Computed values

formula & symmetry & case & expt. & method & remark & result \\
\hline
Ba2 La1 Nb1 O6 & C2/m & - & - & HSE06@PBE & - & computed electronic band gap 4.98 eV \\
L12 Fe3Pt & Pm-3m & - & - & DFT (PBE) & doubtful: it includes the strain energy of another functional's geometry & formation enthalpy -0.04 eV/atom \\
Al3 As1 P1 Sb1 & Imm2 & - & - & DFT (PBEsol) & - & hole effective mass (harmonic mean over directions) 0.241 m₀ \\
F6 Hf1 Ni1 & Fm-3m & - & - & DFT (PBE) & - & lowest zone-center optical phonon frequency (negative if imaginary) -25.01 1/cm \\
In4 S2 Se1 Te1 & P3m1 & (0001)-plane biaxial strain: -3% & - & MACE-MPA-0+D3(BJ) (machine-learned potential) & - & volume 28.6 Å^3/atom \\
Ga2 In1 N3 & I4/mmm & - & - & DFT (PBE) & - & mass per unit volume 7.483 g/cm^3; average nearest-neighbor distance ⟨d_NN⟩ 2.102 angstrom; a 3.151 angstrom; unit-cell edge length c 13.24 angstrom; ⟨d⟩ from the Ga site to its 6 NNs 2.205 angstrom \\
C2 Si1 Ti1 & P63mc & - & - & DFT (PBE) & - & volume 11.8 Å^3/atom \\
S1 Se1 W1 & P-3m1 & - & S1 Se1 W1 (alloy, P63/mmc): optical gap 1.77 eV (1 layer, micro-photoluminescence peak) & PBE+D3(BJ) & - & computed direct band gap 1.770 eV \\
Cl1 F1 Li2 & P4/mmm & - & - & DFT (PBE) & - & formation enthalpy -2.24 eV/atom \\
GeSi5N8 & R-3m & at 6 GPa & - & HSE06@PBE & - & computed direct band gap 3.808 eV \\
S1 Se3 Zn4 & Cm & - & - & PBE0@PBE & - & computed direct band gap 3.263 eV \\
C2 N3 Zr5 & R-3m & (0001)-plane biaxial strain: +3% & - & r2SCAN meta-GGA & - & a 3.381 angstrom; unit-cell edge length c 39.48 angstrom; mass per unit volume 6.657 g/cm^3; average nearest-neighbor distance ⟨d_NN⟩ 2.339 angstrom; min. C–1NN distance 2.341 angstrom; longest C bond length in the first coordination shell 2.349 angstrom \\
Ag1 In2 Li1 S4 & I-4 & - & - & r2SCAN+D3(BJ) & - & hole effective mass (harmonic mean over directions) 0.558 m₀ \\
Li2 Nb1 O6 Ta1 & R3 & - & - & WC & - & computed electronic band gap 4.06 eV \\
AgBiPI & R3m & - & - & DFT-LDA & - & lowest zone-center optical phonon frequency (negative if imaginary) 57.58 1/cm \\
Co2 Ni1 Pt1 & C2/m & - & - & PET-OMat-S (machine-learned potential) & - & B_0 187 GPa \\